As measured, unstrained NbCo2Al (Fm-3m) has a saturation moment per atom of 0.3375 μB. DFT-PBEsol predicts that Heusler NbCo$_{2}$Al (biaxially strained by -0.8% in the (001) plane) has a magnetic moment of 0.50 μB/atom.
TASK predicts that BaSrMnTeO6 in F-43m (remark: not the ground state) has a magnetic moment of 0.50 μB/atom.
PBEsol+U gives MoRuIrO$_{6}$ in P3m1, no. 156 (+1% biaxial strain parallel to (0001), zero out-of-plane strain) a magnetic moment of 0.22 μB/atom.
mBEEF predicts that BaSrCaFeSe6 in F-43m has a magnetic moment of 0.36 μB/atom.
r2SCAN+SOC predicts that L21 VRu$_{2}$Si (remark: not the ground state) has a magnetic moment of 0.25 μB/atom.
DFT (LDA) predicts that ZrNb2ReS8 in P3m1 ((0001)-plane biaxial strain: -0.8%) has a magnetic moment of 0.00 μB/atom.
TM gives Li$_{2}$RuBr$_{6}$ in R$\bar{3}$, no. 148 a magnetic moment of 0.22 μB/atom.
HISS gives Mn$_{2}$FeIn in P4/mmm, no. 123 (remark: doubtful: this method may have relaxed the cell to another structure than the given one) a magnetic moment of 2.82 μB/atom.
DFT-r2SCAN gives Fe$_{3}$Ni$_{3}$Ga$_{2}$ in Fmmm, no. 69 a magnetic moment of 1.20 μB/atom.
BEEF-vdW predicts that Rb$_{2}$MoH$_{4}$Br$_{2}$ in I4/mmm, no. 139 has a magnetic moment of 0.22 μB/atom.
LDA (VWN) predicts that D022 VPd$_{3}$ in I4/mmm, no. 139 (biaxially strained by -1% in the (001) plane) has a magnetic moment of 0.00 μB/atom.
HSE12 predicts that CaFe$_{2}$Si$_{2}$ in I4/mmm, no. 139 (uniaxially strained by -1% along [100]) has a magnetic moment of 1.21 μB/atom.
SCAN predicts that MgCo$_{2}$Al$_{3}$ in P4/mmm, no. 123 (using the MgRu$_{2}$Al$_{3}$ cell parameters) has a magnetic moment of 0.23 μB/atom.
DFT-r2SCAN gives HfFe$_{5}$ in F$\bar{4}$3m, no. 216 (+3.6% strain along the [110] axis, no transverse cell relaxation) a magnetic moment of 1.98 μB/atom.
DFT-r2SCAN predicts that MnHgSeTe in Cm, no. 8 has a magnetic moment of 0.00 μB/atom.
In the lab, CrO2 (rutile, P42/mnm) shows a saturation moment per atom of 0.67 μB (magnetization). TM predicts that CrO$_{2}$ in Pa$\bar{3}$, no. 205 has a magnetic moment of 0.67 μB/atom.
DFT-r2SCAN gives RbNiSbF6 in P3 a magnetic moment of 0.22 μB/atom.
DFT-HSE06 predicts that AgCu2AlO4 in I-42m has a magnetic moment of 0.25 μB/atom.
MN15-L predicts that L12 TiCo$_{3}$ (-3.6% biaxial strain parallel to (111), zero out-of-plane strain) (remark: doubtful) has a magnetic moment of 0.68 μB/atom.
DFT-r2SCAN predicts that CdGdPtGe$_{2}$ in I$\bar{4}$m2, no. 119 has a magnetic moment of 1.41 μB/atom.
rVV10 gives NiC$_{2}$N$_{2}$S$_{2}$ in C2/m, no. 12 a magnetic moment of 0.29 μB/atom.
LDA+SOC gives MoRhNi in P63/mmc (on the lattice of TaRhNi) a magnetic moment of 0.02 μB/atom.
HISS gives B2 NiMn (uniaxially strained by +4.5% along [111]) a magnetic moment of 2.50 μB/atom.
AM05+U gives Gd$_{3}$ScO in Pm$\bar{3}$m, no. 221 (P = 3 GPa) (remark: not the ground state) a magnetic moment of 4.42 μB/atom.
DFT-r2SCAN gives Ag$_2$CdCe in Fm$\bar{3}$m a magnetic moment of 0.34 μB/atom.
r2SCAN0 predicts that Ni$_{2}$SiO$_{4}$ in Fd$\bar{3}$m, no. 227 has a magnetic moment of 0.57 μB/atom.
DFT-r2SCAN predicts that BaRhAsO$_{6}$ in P312, no. 149 has a magnetic moment of 0.22 μB/atom.
PBEsol+SOC predicts that NiCu in P-6m2 (on the lattice of PdCu) has a magnetic moment of 0.13 μB/atom.
In experiments on FePt (P4/mmm), the saturation moment per atom is 1.7 μB (magnetization). DFT-r2SCAN gives FePt in Amm2, no. 38 a magnetic moment of 1.75 μB/atom.
LAK gives FeGe2 in I4/mcm (+0.8% biaxial strain in the (110) plane) a magnetic moment of 0.65 μB/atom.
WC predicts that NbVF6 in I4/mmm has a magnetic moment of 0.00 μB/atom.
DFT-PBEsol predicts that SrVF6 in R-3m (+2% biaxial strain in the (11-20) plane) has a magnetic moment of 0.12 μB/atom.